HfTiV6 (P4mm), 1/1 superlattice / PET-MAD-S 1.6 (machine-learned potential) / volume: 15.0 Å³/atom
Hf2GaC (R3m) / DFT-r2SCAN / volume: 16.3 Å³/atom
LaNiSiN (P4/nmm) / DFT-PBEsol / volume: 14.9 Å³/atom
Na2RhSbSe4 (P21/m), 2/2 superlattice / BEEF-vdW / volume: 24.1 Å³/atom
AuZn3 (I4/mmm) / DFT-PBEsol / volume: 14.6 Å³/atom [lab value: AuZn3 (Pm-3n): volume 15.43 Å³/atom (diffraction)]
Pd2Pt2CoNi (P21/m), 2/2 superlattice / EAM (force field) / volume: 13.5 Å³/atom
lead hafnate (Amm2) / DFT-PBEsol / volume: 14.3 Å³/atom [lab value: PbHfO3 (Pbam): volume 14.12 Å³/atom (diffraction)]
MnCo2 (Fd-3m) / DFT-r2SCAN / volume: 12.2 Å³/atom
rock-salt VN (Fm-3m) / PET-OMat-S (machine-learned potential) / volume: 8.8 Å³/atom [lab value: volume 8.77 Å³/atom (diffraction)]
LaRhBC (P4/nmm) / TM / volume: 14.6 Å³/atom
MgZnC (P4/mmm), 2/2 superlattice / TM / volume: 12.1 Å³/atom
HfZrCN (P-6m2), 2/2 superlattice / DFT-r2SCAN / volume: 12.3 Å³/atom
Ag2AuSn (P3m1) / TPSS / volume: 19.3 Å³/atom
CaLaTeSe (P4/mmm), 3/3 superlattice / HSE12 / volume: 30.3 Å³/atom
TiPt2Se6 (R-3) / rev-vdW-DF2 / volume: 21.8 Å³/atom
YHf2N3 (P-3m1) / DFT-r2SCAN / volume: 12.4 Å³/atom